When Ni4Li2As3P (Amm2, orthorhombic) is calculated with SOGGA11, the energy of formation is -0.5 eV per atom. When CaHOF (R3m, rhombohedral) (ε_biax = -0.8% in the (0001) plane) is calculated with r2SCAN, the volume is 14 Å³ per atom. We ran LDA on Ca2BaS3 (Immm, orthorhombic) (remark: without LO-TO splitting) and found that its top optical phonon is 268 cm⁻¹. We ran PET-MAD-S 1.6 (machine-learned potential) on Hf4C2AsSe (P-6m2, hexagonal) and found that its volume is 16 Å³ per atom. When titanium digermanide (TiGe2) (I4/mmm, tetragonal) is calculated with PBEsol, the density of states within about 0.2 eV of the Fermi level is 0.907 states/eV per atom and the mean Fermi velocity is 4.271 10⁵ m/s. When Cu2LuLaO2Se2 (P4mm, tetragonal) is calculated with r2SCAN, the hole mass (harmonic mean over directions) is 0.620 m_e. When Cu4NiTa (F-43m, cubic) is calculated with LDA (remark: doubtful: it includes the strain energy of another functional's geometry), the energy of formation is 0.0 eV per atom. When ScInZr2C4 (Cmmm) (on the lattice of ScInZr2N4) is calculated with HISS, the calculated band gap is 0.0 eV. We ran r2SCAN on InYS3 (Pnma, orthorhombic) and found that its mean electronic relative permittivity is 7.232 and its long-wavelength refractive index (mean over directions) is 2.689. When Au2InAsS4 (P1, triclinic) is calculated with PBEsol, the calculated band gap is 1.1 eV. We ran HSE06 on Al2GaAs2Sb (Imm2, orthorhombic) (ε_biax = +1.2% in the (010) plane) and found that its calculated band gap is 1.8 eV. We ran LDA on In4SbBi3 (P-43m, cubic) and found that its energy of formation is 0.0 eV per atom. We ran r2SCAN on Sn2Zn2S3Se (Cm, monoclinic) (remark: doubtful: it relaxed to a cell whose proportions differ from the given one's by over 8%; without LO-TO splitting) and found that its top optical phonon is 366 cm⁻¹. When Zr3HfSSe7 (P3m1, trigonal) is calculated with rVV10, the mean electron mass is 0.51 electron masses. When NiIrLa (Imma, orthorhombic) is calculated with MACE-MPA-0 (machine-learned potential) (remark: without LO-TO splitting), the top optical phonon is 209 cm⁻¹. We ran PBEsol on Ga2PN (Cm, monoclinic) and found that its volume is 15 Å³ per atom. We ran PET-MAD-S 1.6 (machine-learned potential) on InCsF2Cl2 (P4/mmm, tetragonal) and found that its bulk modulus is 43 GPa. When SrSO4 (I41/amd) is calculated with r2SCAN, the energy of formation is -2.4 eV per atom. In the lab, SrSO4 (Pnma) shows a formation enthalpy of -1450 kJ/mol (at 298 K). When HfGeSi2O8 (Immm, orthorhombic) is calculated with r2SCAN, the mean electron mass is 0.39 electron masses. We ran LDA on Rb2CaMgSb2 (P-4m2) (remark: without LO-TO splitting) and found that its top optical phonon is 229 cm⁻¹. We ran r2SCAN+SOC on Pd2Ta3 (I4/mmm, tetragonal) (ε_biax = +1% in the (001) plane) and found that its volume is 17 Å³ per atom. We ran GFN1-xTB (tight binding) on SiGe (P3m1) (remark: without LO-TO splitting) and found that its top optical phonon is 434 cm⁻¹. When Si0.5Ge0.5 (diamond-type random alloy, Fd-3m) is measured, the highest zone-centre phonon is 490 cm⁻¹ (film, 300 K, Raman scattering). We ran HSE06 on Mo2V (I4/mmm, tetragonal) (remark: doubtful: it includes the strain energy of another functional's geometry) and found that its energy of formation is -0.1 eV per atom. We ran r2SCAN on Ca4N2HI (R-3m) and found that its static permittivity is 15. When TaW3Nb2 (Cmm2) is calculated with r2SCAN, the energy of formation is 0.0 eV per atom. We ran LDA on SnSi7 (P-4m2, tetragonal) and found that its calculated band gap is 0.2 eV. When MgCd2Hg2Te5 (R3m) (+1% biaxial strain in the (0001) plane) is calculated with MVS, the calculated band gap is 1.6 eV. When Mg2SrSb2 (I4/mmm, tetragonal) is calculated with PET-MAD-S 1.6 (machine-learned potential), the volume is 29 Å³ per atom. Experiment gives Mg2SrSb2 (P-3m1) a volume of 29.96 Å³/atom (diffraction). When Pt5Mg (Cmmm, orthorhombic) is calculated with HSE06, the volume is 15 Å³ per atom. We ran r2SCAN+D4 on Al2ZnAuLa (I-4m2, tetragonal) and found that its density of states within about 0.2 eV of the Fermi level is 0.369 states/eV per atom. When hafnium indium carbide MAX phase is calculated with r2SCAN+SOC, the volume is 18 Å³ per atom. We ran MACE-MPA-0 (machine-learned potential) on eta-Ti3N2 (R-3m, rhombohedral) and found that its elastic constant C44 is 30.97 GPa, its Poisson's ratio (Hill average) is 0.333, its longitudinal speed of sound in a polycrystal is 7.692 km/s, its transverse speed of sound in a polycrystal is 3.846 km/s and its elastic Debye temperature is 573.4 K.